| compound | space group | lab value | method | result |
|---|---|---|---|---|
| Al1 Cl2 Ge8 H19 N2 | P21, #4 | - | r2SCAN+D3(BJ) | direction-averaged hole mass mh (harmonic mean) 2.260 m_0 |
| KO3Br | P21/m | KO3Br (R3m): volume = 16.95 Å³/atom (diffraction) | DFT (PBEsol) | mean atomic volume 18.4 Å³/atom |